DFT results

We ran hybrid DFT (HSE06) on CoCu2SiSe4 (I-42m) (remark: not the ground state) and found that its volume is 21.3 Å³ per atom.
When tetragonal SrZnPdGe2 (I-4m2, #119) is calculated with DFT-PBEsol, the volume is 19.3 Å³ per atom.
We ran r2SCAN+rVV10 on Hf2AlN MAX phase (P63/mmc, #194) and found that its volume is 15.5 Å³ per atom.
When orthorhombic Ba2ZnCd3Ge4 (C222, #21) is calculated with vdW-DF3-opt1, the volume is 23.7 Å³ per atom.
When monoclinic CdGe2Br6 (C2/m, #12) is calculated with SCAN+rVV10, the volume is 29.1 Å³ per atom.
When zircon scandium vanadate is calculated with hybrid DFT (HSE06), the volume is 11.7 Å³ per atom. Experimentally, it has a volume of 11.72 Å³/atom (diffraction).
When MnP-type platinum monogermanide (Pnma, #62) ((001) biaxial strain, ε = -3%) is calculated with PET-OMat-S (machine-learned potential), the volume is 16.5 Å³ per atom. Experimentally, unstrained PtGe (Pnma) has a volume of 16.08 Å³/atom (diffraction).
When tetragonal Pb2Hg2ZnS5 (I-4m2, #119) is calculated with WC, the volume is 27.7 Å³ per atom.